Computed values

Formula  Space group  System  Method  Remark  Highest zone-center phonon [cm-1]  lab value
Mg2LaZnP3  P63/mmc  -  BEEF-vdW  without LO-TO splitting  406  -
trigonal SnGe4C  P3m1  -  r2SCAN  without LO-TO splitting  619  -
hexagonal TiPtSi  P-62m  -  PBEsol  without LO-TO splitting  411  -
spinel Ni2GeO4  -  -  HISS  without LO-TO splitting  814  -
wolframite-type ScTaO4  -  uniaxially strained by -1% along [100]  r²SCAN+D3(BJ)  without LO-TO splitting  841  -
monoclinic Sc2Te3  C2/c  pressure: 4 GPa  PBEsol  without LO-TO splitting  267  -
rhombohedral Cr2Se3  R-3c  -  r2SCAN  without LO-TO splitting  275  -
monoclinic CaZrF6  C2/m  -  PBEsol  without LO-TO splitting  621  CaZrF6 (Fm-3m): highest zone-centre phonon 637 cm⁻¹ (powder, 295 K, micro-Raman)
triclinic Bi2Cl2I3Br  P1  -  r²SCAN+D3(BJ)  without LO-TO splitting  205  -
trigonal BaSnWO6  P312  with the lattice vectors of BaPtWO6  r2SCAN  without LO-TO splitting  796  -
tetragonal Sc3Ru2Si  P4/mmm  -  PBEsol  without LO-TO splitting  335  -
W6PtAl  Pm-3  -  PET-MAD-S 1.6 (machine-learned potential)  without LO-TO splitting  334  -
orthorhombic MgGeP2  Pna21  -  PBEsol  without LO-TO splitting  384  -
tetragonal K2Ca2SbBi  P4mm  -  PBEsol  without LO-TO splitting  197  -
hexagonal V4GePN2  P-6m2  -  PBEsol  without LO-TO splitting  603  -
rhombohedral InSe  -  pressure: 6 GPa  rev-vdW-DF2  without LO-TO splitting  243  InSe (gamma (layered), R3m) at ambient pressure: highest zone-centre phonon 227 cm⁻¹ (Raman)